First-principles data

According to DFT (PBE), Ga5P2As3 [R3m] has a hole mass (harmonic mean over directions) of 0.102 m_e.
At the MACE-MPA-0 (machine-learned potential) level, tantalum carbide [#194] shows a bulk modulus of 284 GPa. Experimentally, TaC (Fm-3m) has a bulk modulus of 330 GPa (298 K, isothermal).
At the DFT (LDA) level, V6PN2 [P312] shows a lattice constant a of 5.097 Å, a lattice constant c of 4.496 Å, a density of 5.986 g/cm³ and a mean distance to the nearest neighbour of 1.998 Å.
At the SCAN level, Nb2S5 [#55] shows a calculated band gap of 0.59 eV.
At the DFT (PBEsol) level, LaC3O6H3 [#160] shows a density of 3.341 g/cm³, a mean distance to the nearest neighbour of 1.291 Å, a lattice constant a of 10.71 Å, a lattice constant c of 4.110 Å and a mean distance from the La site to its 9 nearest neighbours of 2.557 Å.
According to MACE-MPA-0 (machine-learned potential), MgSnAs2 [#160] (-1.5% uniaxial strain along [0001]) has a volume of 28.5 Å³/atom.
At the DFT (r2SCAN) level, cobalt monosilicide [#194] shows a density of states within about 0.2 eV of the Fermi level of 0.800 states/eV per atom.
At the SevenNet-0 (machine-learned potential) level, Ba2SrIrO6 [#225] (remark: not the ground state) shows a volume of 16.3 Å³/atom. Experimentally, Ba2SrIrO6 (R-3m) has a volume of 15.63 Å³/atom (298 K, diffraction).
According to DFT (LDA), K2CoPdF6 [#123] has a largest spin moment on one atom of 2.547 μB.
According to PET-OMat-S (machine-learned potential), a sheet of SnSe2 (+2.4% uniaxial strain in its plane, at right angles to a shortest lattice vector) has a lowest optical phonon at the zone centre (negative if imaginary) of 102.3 cm⁻¹.
According to DFT (PBE), PtCoOSe [R3m] (-3.6% biaxial strain in the (10-10) plane) has a lattice constant c of 19.28 Å, a density of 10.45 g/cm³, a mean distance to the nearest neighbour of 2.039 Å, a shortest distance from O to its first shell of neighbours of 1.960 Å, a longest distance from O to its first shell of neighbours of 2.064 Å and a strain normal to the (10-10) plane of 4.920 %.
At the PET-OMat-S (machine-learned potential) level, HfZrNi2Si4 [#6] (remark: without LO-TO splitting) shows a highest zone-center phonon of 401 cm-1.
According to DFT (PBEsol), LuAP [#194] (remark: without LO-TO splitting) has a highest zone-center phonon of 826 cm-1.
According to r2SCAN+D4, digallium pentatelluride [#87] (remark: doubtful) has a mean electronic relative permittivity of 12.85 and a long-wavelength refractive index (mean over directions) of 3.585.
According to DFT (PBEsol), cubic cesium zirconium iodide (+1.6% biaxial strain in the (001) plane, other dimensions held) has a mean distance to the nearest neighbour of 3.130 Å, a shortest distance from I to its first shell of neighbours of 2.846 Å and a longest distance from I to its first shell of neighbours of 2.854 Å.
At the DFT (PBEsol) level, VNbO4 [#65] (on the lattice of TaNbO4) shows a density of states within about 0.2 eV of the Fermi level of 0.531 states/eV per atom and a spin polarisation near the Fermi level of 76.28 %.
At the non-SCC DFTB (tight binding) level, 2H-silicon carbide [#186] (started as wurtzite) shows an energy relative to the P63mc (form 1) structure of 8.11 meV/atom.
According to MACE-MPA-0 (machine-learned potential), MgCdZn6O8 [Cm] (-0.5% biaxial strain in the (001) plane) has a volume of 12.8 Å³/atom.
According to PW91, TaCo2Al [#123] has a formation energy of -0.36 eV/atom.
According to DFT (PBEsol), Sc3GaN4 [#47] has an elastic Debye temperature of 793.5 K.
According to rev-vdW-DF2, W3MoSe8 [#25] (-1.6% uniaxial strain along [100]) has a longest distance from Mo to its first shell of neighbours of 2.549 Å and a mean transverse strain of 0.297 %.
According to DFT (PBE), CaAl2Si2 [#164] (+3% biaxial strain in the (0001) plane) has a strain normal to the (0001) plane of -1.815 %.
According to DFT (PBEsol), potassium arsenite [#57] has a lattice constant a of 7.160 Å, a lattice constant b of 7.389 Å, a lattice constant c of 5.417 Å, a density of 3.384 g/cm³, a mean distance to the nearest neighbour of 1.978 Å and a shortest distance from As to its first shell of neighbours of 1.711 Å. Measurements on it find a = 7.151, b = 7.48, c = 5.392 Å (diffraction, on the paper's own axes).
According to DFT (PBE), rubidium graphite [#191] (+1% biaxial strain in the (0001) plane) has a density of states within about 0.2 eV of the Fermi level of 0.245 states/eV per atom and a mean in-plane stress, positive in tension of 5.984 GPa.